| Formula | Space group | Case | Functional | Remark | Result | experiment |
|---|---|---|---|---|---|---|
| cubic V₃Al | Pm3̄n, No. 223 | substitutional Pb impurity at the Al site, 1 in 8 | DFT-PBE | doubtful | electronic density of states near the Fermi level (within about 0.4 eV) 1.453 states/eV per atom | - |
| WP2 | C2/m | - | DFT-PBE | - | unit cell dimension a 8.528 Å; unit cell dimension b 3.190 Å; lattice parameter c 7.507 Å; density 9.162 g/cm^3; average nearest-neighbor distance ⟨dNN⟩ 2.397 Å; β angle of the conventional unit cell 119.2 degrees | a = 8.49, b = 3.162, c = 7.456 Å (alpha, monoclinic OsGe2-type, single crystal, single-crystal X-ray diffraction, on the paper's own axes), density 9.3 g/cm³ (α) |
| orthorhombic WMo₃S₈ | Pmm2, No. 25 | - | HSE06@PBE | - | computed largest Eg near the Fermi energy 1.289 eV; computed HOMO-LUMO gap 1.289 eV | - |
| D022 VNi₃ | I4/mmm, No. 139 | - | DFT-PBEsol | - | electronic density of states near the Fermi level (within about 0.2 eV) 0.659 states/eV per atom; mean Fermi velocity ⟨vF⟩ 2.744 10⁵ m/s | - |
| monoclinic TiWAlSn₃ | Cc, No. 9 | - | DFT-PBEsol | - | volume per atom 20.1 Å³/atom | - |
| La4S3OTe2 | C222 | - | DFT-PBEsol | - | mean S–neighbor distance (4 nearest neighbors) 2.730 Å | - |
| WTe₂ | - | two-dimensional crystal | DFT (LDA) | - | conduction band minimum below the vacuum level 3.62 eV | - |
| monoclinic BiSbTe₃ | C2/m, No. 12 | two-dimensional crystal, 2 layers | PBEsol+D3 | - | computed bandgap energy 0.48 eV | - |
| GeSe | - | substitutional As impurity at the Se site in a sheet, under -1% of biaxial strain in its plane, 1 in 16 | DFT-PBE | doubtful | valence band maximum below the vacuum level 5.10 eV | - |
| orthorhombic ScVTe₁₀ | Amm2, No. 38 | two-dimensional crystal, 1 layer | DFT (LDA) | doubtful | net magnetic moment μ 0.05 μB per atom | - |
| rhombohedral LaIr₃ | R3̄m, No. 166 | - | SCAN | doubtful: it includes the strain energy of another functional's geometry | ΔHf -0.59 eV atom⁻¹ | - |
| GaAl3N3P | P3m1 | (11-20) surface, 6.6 Å film | DFT-PBE | - | surface energy 0.86 J m⁻² | - |